formula, space group, case, theory, remark, result, experiment
AsGa5Sb4, Imm2, [100] axis strained uniaxially by +0.75%, PBE, -, cell volume per atom 28.8 Å³/atom, -
hexagonal Ge2Sb2Te5, P-3m1, "(0001) biaxial strain, ε = -3%", rev-vdW-DF2, -, cell volume per atom 29.1 Å³/atom, -
NaLiCl2, R-3m, -, PET-OMat-S (machine-learned potential), -, E_form -1.94 eV atom⁻¹, -
CuGaSTe, R3m, -, PET-MAD-S 1.6+D3(BJ) (machine-learned potential), -, single-crystal elastic constant C44 20.46 GPa, -
La2O6SnZn, P4/mmm, -, PBE, -, computed minimum direct band gap 1.472 eV, -
Al2GaN4Y, P-42m, +5.4% [110]/[001] shear strain, revPBE, -, computed minimum direct band gap 2.514 eV, -
O9Pb3Ti2Zr, Cmm2, under an applied pressure of 2.5 GPa, r2SCAN+rVV10, -, cell volume per atom 13.0 Å³/atom, -
ZnSiP2, P3m1, -, r2SCAN+rVV10, -, cell volume per atom 19.0 Å³/atom, -
MoVS4, P-6m2, -1% uniaxial strain along [1-100], PBEsol, -, D(E) averaged from about 0.2 eV below to about 0.2 eV above EF 0.346 states/eV per atom; DOS spin polarization near EF -30.46 %; highest spin magnetic moment among all atomic sites 0.685 μ_B, -
AlGa3In2N6, P31m, "under uniaxial strain of +3% in the [1-100] direction, other dimensions fixed", r2SCAN, -, effective mass of electrons 0.15 m0, -
MoN, P63/mmc, "(0001) biaxial strain, ε = -1.5%", PBE, -, cell volume per atom 9.9 Å³/atom, unstrained MoN (P63mc): volume = 10.01 Å³/atom (diffraction)
C3Ge3Si4Sn2, P3m1, -, rev-vdW-DF2, -, cell volume per atom 16.7 Å³/atom, -
SbNbTe4, P-6m2, -, PBE+D3(BJ), -, computed Eg 0.00 eV, -
NaMg2Ta3O10, P4/mmm, -, r2SCAN, -, computed minimum direct band gap 2.691 eV, -
CGePb2, P3m1, -, PBE, doubtful, D(E) averaged from about 0.2 eV below to about 0.2 eV above EF 0.374 states/eV per atom; average electron speed at the Fermi level 4.048 10⁵ m/s, -
LaMnSi2, Cmcm, "(100) biaxial strain, ε = -3%", PET-OMat-S (machine-learned potential), -, cell volume per atom 17.9 Å³/atom, "unstrained LaMnSi2 (Cmcm): volume = 18.86 Å³/atom (293 K, diffraction)"
NiPdSi2, P21, -, PBEsol, -, cell volume per atom 12.6 Å³/atom, -
LuMn2O6Sc, P-3m1, -, PBEsol, -, cell volume per atom 11.3 Å³/atom, -
CuBi2S4, -, "sheet, on the lattice of MnBi2S4", LDA, -, work function φ 6.14 eV, -
1T-ZrSe2, P-3m1, -, PBE+D3(BJ), -, cell volume per atom 24.3 Å³/atom, -
AuCuNi4Sn2, Amm2, [100] axis strained uniaxially by +1%, WC, -, D(E) averaged from about 0.2 eV below to about 0.2 eV above EF 0.589 states/eV per atom, -
F7K3Mn2, I4/mmm, -, PBE+U, -, net magnetization 0.00 μB per atom, -
beta-N4Sn3, -, -, AM05, doubtful: it includes the strain energy of another functional's geometry, E_form 0.28 eV atom⁻¹, -
epsilon-Au3In, -, -, PBE+D3, -, D(E) averaged from about 0.2 eV below to about 0.2 eV above EF 0.312 states/eV per atom, -
cubic BaCl2, Fm-3m, +1.5% uniaxial strain along [001], LDA, -, ε(0) 7.0, unstrained BaCl2 (Pnma): static permittivity = 9.81 (298 K)
HfPtS4, P2/m, -, LDA, -, computed Eg 0.53 eV, -
N2SiZn, P21/c, "(001) biaxial strain, ε = -1.5%", HSE06, -, computed minimum direct band gap 4.702 eV, -
N2NbTa, P-6m2, -, r2SCAN, -, cell volume per atom 10.8 Å³/atom, -
C2MoTi, P-6m2, -, PBEsol, without LO-TO splitting, highest optical phonon frequency at Γ 710 cm⁻¹, -
MgAl2ZrO6, R32, -, PBE+D2, -, computed minimum direct band gap 3.739 eV, -
IrCo, R-3m, +1% biaxial strain in the (0001) plane, PBEsol, -, net magnetization 0.00 μB per atom, -
AlN, F-43m, +1% biaxial strain in the (111) plane, PBEsol, -, cell volume per atom 10.7 Å³/atom, unstrained AlN (P63mc): volume = 10.43 Å³/atom (diffraction)